Simulation summary

DFT-r2SCAN predicts that Ba6Fe3Ge5Te5 [R-3m] (remark: the magnetic order is undecided) has a largest atomic moment of 2.57 μB, a magnetisation of 0.14 T, a size of the spin polarisation at Fermi level of 36 % and a lead of parallel spins over the best other order of 0.0 meV per magnetic atom. DFT-r2SCAN predicts that Ti6Mn7H2 [C2] has a largest atomic moment of 2.97 μB, a magnetisation of 0.32 T and a size of the spin polarisation at Fermi level of 9 %. Experimentally, CoH (Fm-3m) has an ordered moment of 1.3 μB (powder, for Co). DFT-PBE predicts that CoH [P6₃/mmc] has a largest atomic moment of 1.27 μB, a magnetisation of 1.18 T, a size of the spin polarisation at Fermi level of 71 % and a lead of parallel spins over the best other order of 48 meV per magnetic atom. r2SCAN+rVV10 gives Cr₂AlSeCl₅ [Cm] a largest atomic moment of 3.40 μB, a magnetisation of 0.44 T and a lead of parallel spins over the best other order of 2 meV per magnetic atom.